When PdCu4 (#84) is calculated with r2SCAN, the lattice constant a is 5.822 Å and the lattice constant c is 7.205 Å. In experiments on PdCu4 (P42/m), a = 5.826, c = 7.328 Å (diffraction).
When tin-alloyed rutile TiO2 containing 1 Sn in place of Ti per 8 formula units ((110) film at +2% biaxial strain, space group Cm, the ideal rutile cell's axes a ≤ b, single domain at 0 K and fixed strain) is calculated with r²SCAN+rVV10 with PBEsol's Born charges and ε∞ (remark: this method missed its lab check; the cell is polar, so this may be a frozen ferroelectric's response; undoped rutile TiO2 comes out much too soft), the lowest principal static permittivity is 93.5, the middle principal static permittivity is 135 and the highest principal static permittivity is 490.
We ran PBEsol on the band of the bend of OH bonded to Si (mixed with the motion of the slab's own bonds; Si-O stretch of OH bonded to Si; 2 modes per cell) at the reacting site before the step O-H* + Hf(MeCp)2Me(OMe) → O-Hf(MeCp)2(OMe)* + CH4 on Q³ α-cristobalite SiO2(101) surface (4.9 SiOH nm⁻²) (cell covering 1.6 square nanometres) (remark: not checked against measurements) and found that its infrared intensity (per cell, field normal to the surface) is 11 km/mol.
We ran HSE06 on r²SCAN+rVV10 geometries on a freestanding HfO2 membrane with (010) faces and 6 cation layers, derived from the polar oIII polymorph (Pca2_1) (bulk P along [001], H2O surface density of 2 per 26 Å² on each of the two faces) (remark: not checked against measurements) and found that its energy relative to the bulk monoclinic (P21/c) phase and free H2O at 0 K is 52.9 meV per cation and its energy of the crystal that it was cut from relative to the bulk monoclinic (P21/c) phase is 72.4 meV per cation.
When the [Co(NH3)5(OH)]²⁺ complex in water (S = 0 state in an octahedral environment) is calculated with ωB97M-V/SMD//B3LYP-D4 with no outer waters, the lowest Wiberg bond order from Co to ammonia is 0.35, the highest Wiberg bond order from Co to ammonia is 0.39 and the Wiberg bond order from Co to hydroxide is 0.47.
We ran HSE06 ΔSCF on a Ge atom (bonded to 2 Si at 2.40 Å and 2 Ge at 2.44 to 2.45 Å; 8.9 Å into the Si0.5Ge0.5 from the interface) in a stack of SiO2 on relaxed Si0.5Ge0.5(001) (remark: atoms' shifts narrowly missed their lab check; one small model of the interface; the alloy is an ordered stand-in) and found that its core-level Ge 2p binding-energy shift (relative to the mean line inside the Si0.5Ge0.5) is 0.00 eV.
When the initial uptake of Si2Cl6 after the inhibitor aniline (100 Pa; a full layer wherever it stays) on bare W(110) versus amorphous Si3N4 with 4.3 NH2 and 4.3 NH per nm² (precursor at 10 Pa) is calculated with transition-state theory on optB88-vdW//r²SCAN+rVV10 (no better than guessing on published processes) (remark: r2SCAN+rVV10 missed its lab check on sticking probabilities; first steps on ideal surfaces, not a film's selectivity; one patch of a glass that a learned potential made; the slab has a lower form; this approach missed its lab check on selectivity; uptake on W(110) is rough), the log10 of the uptake rate on W(110) over that on Si3N4 (250 °C) is 0.9.
When the gas-phase reaction Al(N(CH3)2)Cl2 → Al(CH3NCH2)Cl2 + H is calculated with r²SCAN-D4//PBE0-D3(BJ) (remark: not checked against measurements), the reaction enthalpy at 298 K is 364.5 kJ/mol.
We ran transition-state theory on HSE06-D3(BJ)//r²SCAN+rVV10 on the reaction RuO4 → RuO4* (with its Ru=O added across a bond of the surface's Si, which opens) on amorphous Si3N4 with 4.3 F and 4.3 NH per nm² (1.16 nm² cell, gas at 10 Pa) (remark: r2SCAN+rVV10 missed its lab check on sticking probabilities; its edge-sharing tetrahedra may be unusually reactive; one patch of a glass that a learned potential made; the product can fall back, so it assumes a further step that takes 1 s; the slab has a lower form; with estimated vibrations) and found that its log10 of the net rate per site in s⁻¹, ignoring competing reactions (150 °C) is -12.2, its log10 of the net rate per site in s⁻¹, ignoring competing reactions (250 °C) is -12.4, its log10 of the net rate per site in s⁻¹, ignoring competing reactions (350 °C) is -12.5 and its log10 of the net rate per site in s⁻¹, ignoring competing reactions (450 °C) is -12.6.
We ran r²SCAN+rVV10 on a freestanding ZrO2 membrane with (011) faces and 6 cation layers, derived from the polar oIII polymorph (Pca2_1) (polar axis ∥ c, H2O adsorbed on both sides (3 per side per 38 Å² cell), the positive side losing 1 H⁺ per cell to the negative side) (remark: the same calculation in HSE06 missed its lab check; sensitive to the arrangement of H; the k-mesh can miss a band edge) and found that its ionisation energy (from the bulk band edge, polarization's positive face) is 6.47 eV and its ionisation energy (from the bulk band edge, polarization's negative face) is 6.18 eV.
We ran r²SCAN+rVV10 with HSE06 band edges on O on the Se site (OSe) in orthorhombic GeSe (under the most favourable growth conditions for the dopant, Δμ_O = -2.85 eV and Δμ_Se = -0.45 eV relative to the elemental phases) (remark: not checked against measurements) and found that its formation energy with Fermi level at valence band top (charge 0) is 1.19 eV, its formation energy with Fermi level at valence band top (charge -1) is 2.61 eV, its formation energy with Fermi level at valence band top (charge -2) is 3.86 eV and its formation energy with Fermi level in mid gap is 1.19 eV.
We ran transition-state theory on r²SCAN+rVV10 on the reaction MoCl5 → MoCl4* + Cl* at a full inhibitor layer of pivalic acid (bound by tBuCOOH → C5H9O* + O* + ½ H2; 2.6 per nm²) on clean (110) surface of molybdenum (1.54 nm² surface unit cell, gas-phase pressure of 10 Pa) (remark: not checked against measurements; from a constrained structure, not a true saddle; other bonds change too; the adsorbed precursor is ionized, so this holds only at about one per cell; the inhibitors move aside, over an unknown barrier; the product can fall back, so it assumes a further step that takes 1 s; the top may be a constrained point on the way into the layer; with estimated vibrations) and found that its log10 of the net rate per site in s⁻¹, ignoring competing reactions (250 °C) is 4.1, its log10 of the net rate per site in s⁻¹, ignoring competing reactions (400 °C) is 2.7 and its log10 of the net rate per site in s⁻¹, ignoring competing reactions (550 °C) is -0.4.
When randomly distributed substitutional Si on Ta sites in Ta2N (#164) (Ta-site fraction 5%, overall site fraction 3.0/100) is calculated with PBEsol (remark: many defects may have changed form on relaxing), the density of states at the Fermi level is 0.38 states/(eV atom).
When an O atom (bonded to 2 In and 1 Ga; 3.78 Å from the defect) at an O vacancy holding two H (charge +2; as one H on metal and a hydroxyl; the missing O was bonded to 3 In and 1 Zn; nearest metals In at 1.9 Å, In at 2.3 Å, Zn at 2.6 Å, In at 2.8 Å and In at 3.4 Å) in amorphous In-Ga-Zn oxide (In:Ga:Zn = 10:1:1) is calculated with HSE06 on r²SCAN geometries (remark: such values missed their lab check; a learned potential made the glass), the quadrupole coupling C_Q of ¹⁷O is 4.85 MHz.
When Au on the Zn site (AuZn) in ZnInGaO4 (#160) is calculated with DD-RSH-CAM, the distance from the Au atom to its nearest neighbour, O (charge -1) is 1.97 Å and the displacement of the Au atom from the lattice site (charge -1) is 0.85 Å.
We ran optB88-vdW//rev-vdW-DF2 on BH on W(110) (1.14 nm² of surface per periodic cell) and found that its mean formation energy per adsorbate (20.2 per nm², against BH3(g) and H2(g)) is -1.51 eV and its mean formation energy per adsorbate (23.7 per nm², against BH3(g) and H2(g)) is -1.30 eV.